First-principles data

At the HSE06 level, tetragonal Ge₂HfTa₂Zr [No. 107] ([110] axis strained uniaxially by -0.5%) shows a volume of 18.3 Å³ per atom.
At the r2SCAN+D3(BJ) level, tetragonal Al₂MgSe₄ [No. 82] shows a volume of 25.0 Å³ per atom.
At the HSE06+D3 level, orthorhombic Sb₂Se₃ (ε_biax = -2% in the (100) plane) shows a volume of 27.2 Å³ per atom. When unstrained Sb2Se3 (Pnma) is measured, the volume is 26.92 Å³/atom (diffraction).
According to LDA, CaPtBi2 [P-6m2] has a volume of 27.2 Å³ per atom.
According to PBEsol, orthorhombic ordered ZrSe₀.₅S₀.₅ [No. 74] has a volume of 18.5 Å³ per atom.
At the r2SCAN level, cubic ordered Hf₀.₅Zr₀.₅Cu₂ [No. 216] shows a volume of 14.7 Å³ per atom.
At the r2SCAN+SOC level, tetragonal AuNbTa [No. 129] shows a volume of 17.7 Å³ per atom.
At the r2SCAN level, pseudocubic Si3P4 [P-43m] (+1.5% biaxial strain in the (110) plane) shows a volume of 19.2 Å³ per atom.